First-principles data

Crystal & Space group & System & Functional & Volume [Å³ per atom] & lab value \\
\hline
MnFeB2 & #38 & (001) plane strained biaxially by +1.5% & GGA-PBEsol & 8.1 & - \\
K2Mg2SbBi & #99 & - & optPBE-vdW & 33.2 & - \\
Cs2NiPdCoS4 & #12 & - & r2SCAN+rVV10 & 24.5 & - \\
WO2 & #225 & - & PET-MAD-S 1.6 (machine-learned potential) & 9.6 & WO2 (P21/c): volume 11.09 Å³/atom (diffraction) \\